PET-MAD-S 1.6 (machine-learned potential) predicts that copper zinc tin sulfide in Aem2, no. 39 has an atomic volume of 20 Å3/atom. As measured, Cu2ZnSnS4 (I-4) has a volume of 20.02 Å³/atom (293 K, diffraction).
LAK gives BaLaPSe in R3m a formation energy per atom of -2.0 eV per atom.
DFT-PBEsol gives BiFeO3 in R-3c a density of states within about 0.2 eV of the Fermi energy of 0.675 states/eV per atom, a spin polarization around the Fermi energy of -60.54 % and a maximum spin magnetic moment on a single atom of 2.642 Bohr magnetons. Experimentally, BiFeO3 (R3c) has an ordered moment of 3.9 μB (for Fe, give or take 0.2, including the spin that spreads onto neighbouring oxygen, at 5 K, by inelastic neutron scattering, on a single crystal).
PBEsol+DMFT predicts that PtCo3Al4 in Im-3m, no. 229 has a largest paramagnetic-state d-shell local moment at long times of 0.364 Bohr magnetons, a maximum equal-time d-shell moment of 1.361 Bohr magnetons and a QP mass enhancement of 1.687.
RPA@r²SCAN predicts that rocksalt zirconium monosulfide in Fm-3m, no. 225 (remark: doubtful: it includes the strain energy of another functional's geometry) has a structural energy difference relative to the P4/nmm form of 83.73 meV/atom.
DFT-PBEsol gives LaMoAl4 in Pmma, no. 51 a formation energy per atom of -0.2 eV per atom.
SCAN predicts that BaNa2SiS3Se in P1 (remark: doubtful: it includes the strain energy of another functional's geometry) has a formation energy per atom of -1.5 eV per atom.
DFT-r2SCAN gives Ca3Sc3Si2TaO14 in P321, no. 150 (remark: doubtful) a directionally averaged hole effective mass (harmonic mean) of 3.997 mₑ.
DFT-r2SCAN gives tetragonal palladium(II) fluoride (started as Pnnm) a volumetric mass density of 5.932 g/cm^3, a mean nearest-neighbour distance of 2.036 Å, an a-axis lattice constant of 4.759 Å, a lattice parameter c of 3.570 Å and a minimum pair distance r_min around Pd sites of 2.036 Å. In experiments on it, the density is 5.76 g/cm³ (tetragonal, 298 K) and a = 4.931, c = 3.367 Å (diffraction).
SevenNet-0 (machine-learned potential) predicts that BaCaMnZn2As2O2 in I4mm, no. 107 has an atomic volume of 19 Å3/atom.
DFT-PBEsol predicts that LaScPd2InGa in P21/m has a density of states within about 0.4 eV of the Fermi energy of 0.656 states/eV per atom and a relative energy vs. P2/m ordering of -8.957 meV/atom.
r²SCAN+D3(BJ) predicts that α-tetrafluoromethane has an atomic volume of 12 Å3/atom. As measured, it has a volume of 13.28 Å³/atom (diffraction).